Simulation summary

YInN2 in P4/nmm by GGA-PBE => B_0 154 GPa
Ba3PbO in Pm-3m, cubic, constrained to the Sr3PbO lattice by r²SCAN => B_0 79 GPa
In3Ga3As4Sb2 in P3m1, trigonal by PET-OMat-S (machine-learned potential) => B_0 47 GPa
rock-salt GaAs in Fm-3m by GGA-PBE => B_0 71 GPa [observed: GaAs (cubic, F-43m): bulk modulus = 75 GPa]
rock-salt SrS by GGA-PBEsol => B_0 53 GPa [observed: bulk modulus = 58 GPa]
Ni3Sn3Si in Cm, monoclinic by PET-OMat-S (machine-learned potential) => B_0 105 GPa
Bi2O2Te in I4/mmm by GGA-PBE => B_0 70 GPa
face-centered cubic Co by GGA-PBE => B_0 215 GPa [observed: bulk modulus = 182 GPa (300 K)]
ZrSi5N8 in R-3m, rhombohedral by GFN1-xTB (tight binding) => B_0 227 GPa
Sc3BSn in Pm-3m, cubic by PET-OMAD-S (machine-learned potential) => B_0 84 GPa
Sc5AlN6 in C2/m by SevenNet-0+D3(BJ) (machine-learned potential) => B_0 221 GPa
SrB6 in Pm-3m, cubic by MACE-MPA-0 (machine-learned potential) => B_0 160 GPa
TiVCN in P4/mmm by PET-MAD-S 1.6 (machine-learned potential) => B_0 248 GPa
TiHf3C3N in R3m, rhombohedral by SevenNet-0 (machine-learned potential) => B_0 255 GPa
BiRuO3 in R3c by GGA-PBEsol => B_0 187 GPa
TiInO3 in R3c by MACE-MPA-0 (machine-learned potential) => B_0 156 GPa
AuAlS2 in R3m by PET-OMat-S (machine-learned potential) => B_0 34 GPa
InAl2BAs4 in R3m, rhombohedral by PET-MAD-S 1.6 (machine-learned potential) => B_0 71 GPa
Nb3Si in Pm-3m, cubic by SevenNet-l3i5 (machine-learned potential) (remark: doubtful: the cell is unstable against strain in DFT) => B_0 179 GPa
fluorite-type BaCl2 by GGA-PBE => B_0 29 GPa [observed: BaCl2 (Pnma): bulk modulus = 47.2 GPa]
ordered In0.25Ga0.75Te in P3m1, trigonal, constrained to the InGa3Se4 lattice by PET-OMat-S+D3(BJ) (machine-learned potential) => B_0 66 GPa
Mg4HfSiO8 in F-43m by MACE-MPA-0 (machine-learned potential) => B_0 149 GPa
Co2Ir2GeSi3 in Pm by SevenNet-l3i5 (machine-learned potential) => B_0 165 GPa
Cd2GeSiO6 in R3, rhombohedral by MACE-MPA-0 (machine-learned potential) => B_0 152 GPa
HfTaC2 in P4/mmm, tetragonal by r²SCAN => B_0 292 GPa
Cu3Au-type TiZn3 by RPBE => B_0 91 GPa
InGa3Se3S in P3m1 by PBE+D3(BJ) => B_0 31 GPa
Y2Sc2AlN5 in R3m, rhombohedral by SevenNet-l3i5 (machine-learned potential) => B_0 179 GPa
Mg3Zn2Cd3Se8 in Pm by PET-OMat-S (machine-learned potential) => B_0 47 GPa
SrC2N2O2 in C2/c, monoclinic by SevenNet-l3i5 (machine-learned potential) => B_0 31 GPa
ZrSiSe in P4/nmm, tetragonal by GGA-PBEsol => B_0 119 GPa [observed: bulk modulus = 80 GPa (tetragonal P4/nmm, 298 K, Birch-Murnaghan fit, B0' = 16, high-pressure synchrotron XRD)]
ordered Hf0.2Zr0.8Se2 in I4/m, tetragonal by SevenNet-0 (machine-learned potential) => B_0 99 GPa